Calculated properties

r²SCAN+rVV10 predicts that a freestanding sheet of HfZrN2I2 (R3m, #160) (2 layers thick) (remark: doubtful) has an electron affinity (EA) of 4.24 eV.
PBEsol+D3(BJ) gives a freestanding sheet of CdI2-type MgBr2 (P-3m1, #164) (2 layers thick) an electron affinity (EA) of 2.18 eV.
As measured, ZrO2 (phase not stated) has an electron affinity of 2.5 eV. PBE gives the (100) surface plane of tetragonal ZrO2 (5.4-Å-thick slab) an electron affinity (EA) of 2.08 eV.
PBE predicts that the (110) surface plane of PdPtS2 (Pmm2, #25) (12.1-Å-thick slab) has an electron affinity (EA) of 5.08 eV.
In experiments on SnO2 (P42/mnm), the electron affinity is 4.8 eV. PBEsol predicts that the (001) surface plane of rutile SnO2 (P4_2/mnm, #136) (4.8-Å-thick slab) has an electron affinity (EA) of 5.71 eV.
In experiments on the (100) surface of Ga2O3 (C2/m), the electron affinity is 4 eV (single crystal, (100) face, photoemission spectroscopy). PBEsol gives the (100) surface plane of beta-Ga2O3 (17.9-Å-thick slab) an electron affinity (EA) of 4.81 eV.
PBEsol predicts that the (001) surface of CaF2 (Pnma) (13.9 Å film) has an electron affinity (EA) of 1.13 eV.
PBEsol gives the (100) surface plane of CdHgZnTe3 (Imm2, #44) (6.7-Å-thick slab) an electron affinity (EA) of 3.91 eV.
HSE06 predicts that a sheet of BiSbSeTe2 (Pm) (2 layers) (remark: doubtful) has an electron affinity (EA) of 4.28 eV.
LDA gives the (001) surface of BiS2 (C2/m) (22.0 Å film) an electron affinity (EA) of 4.04 eV.
PBE+D3(BJ) gives a neutral Ge vacancy in a sheet of GeS2 (36-atom cell) an electron affinity (EA) of 5.35 eV.
PBE gives the (001) surface of alpha-Sn (Fd-3m) (13.1 Å film, hydrogen-capped) an electron affinity (EA) of 4.38 eV.
PBEsol predicts that the (100) surface of GeSi5 (Imm2) (7.8 Å film, hydrogen-capped) has an electron affinity (EA) of 3.59 eV.
PBE predicts that the (100) surface plane of RbGaF4 (I-4m2, #119) (14.8-Å-thick slab) has an electron affinity (EA) of 3.63 eV.
PBEsol gives the (010) surface of CdSb (Pbca) (12.4 Å film) an electron affinity (EA) of 4.04 eV.
Experiment gives SiO2 (amorphous) an electron affinity of 0.9 eV (298 K). PBE0@PBE predicts that the (001) surface plane of α-cristobalite SiO2 (P4_12_12, #92) (7.1-Å-thick slab) has an electron affinity (EA) of 3.70 eV.
PBEsol predicts that a sheet of HfPt2S6 (P-31m) (1 layer) has an electron affinity (EA) of 4.57 eV.
As measured, AlAs (F-43m) has an electron affinity of 3.5 eV (approximate value). RPBE+D3 gives the (11-20) surface plane of WZ AlAs (6.0-Å-thick slab) an electron affinity (EA) of 4.36 eV.
r2SCAN predicts that the (010) surface plane of Ga2AsP (Cm, #8) (11.7-Å-thick slab) has an electron affinity (EA) of 3.88 eV.
PBEsol predicts that the (10-10) surface plane of WTeO6 (R-3, #148) (7.3-Å-thick slab) has an electron affinity (EA) of 6.85 eV.
Experimentally, InN (P63mc) has an electron affinity of 5.8 eV (approximate). TPSS gives the (110) surface plane of cubic InN (12.5-Å-thick slab) an electron affinity (EA) of 4.71 eV.
In the lab, the (110) surface of GaSb (F-43m) shows an electron affinity of 4.06 eV (single crystal, (110) face, photoelectric threshold minus gap). PBE predicts that the (110) surface plane of zinc-blende GaSb (4.4-Å-thick slab) has an electron affinity (EA) of 3.91 eV.
As measured, HgTe (F-43m) has an electron affinity of 5.5 eV. HSE06@PBE gives the (10-10) surface plane of cinnabar HgTe (5.5-Å-thick slab) an electron affinity (EA) of 3.89 eV.
PBE gives the (100) surface plane of Te8Se (C2, #5) (14.8-Å-thick slab) an electron affinity (EA) of 4.15 eV.
HSE06@PBE predicts that a film with its surfaces parallel to the (110) planes of Na2Te (about 8 Å thick, with lithium in place of the outermost sodium) has an electron affinity (EA) of 2.71 eV.
LDA gives a freestanding sheet of MoAsF (R3m, #160) (2 layers thick) (remark: doubtful) an electron affinity (EA) of 5.35 eV.
HSEsol predicts that the (11-20) surface of Hg2SSe (P3m1) (8.5 Å film) has an electron affinity (EA) of 4.53 eV.
LDA gives the (11-20) surface plane of PbSnSeTe (R3m, #160) (4.5-Å-thick slab) an electron affinity (EA) of 3.73 eV.
As measured, In2O3 (Ia-3) has an electron affinity of 4.3 eV. PBEsol predicts that the (0001) surface of corundum-type In2O3 (R-3c) (9.7 Å film) has an electron affinity (EA) of 5.09 eV.
PBEsol predicts that the (11-20) surface plane of SrCdZnAs2 (P3m1, #156) (6.5-Å-thick slab) has an electron affinity (EA) of 3.55 eV.
TPSS gives the (11-20) surface plane of Mg2PCl (P3m1, #156) (7.9-Å-thick slab) an electron affinity (EA) of 3.24 eV.
rSCAN gives a sheet of Hf4SeS3Te4 an electron affinity (EA) of 4.82 eV.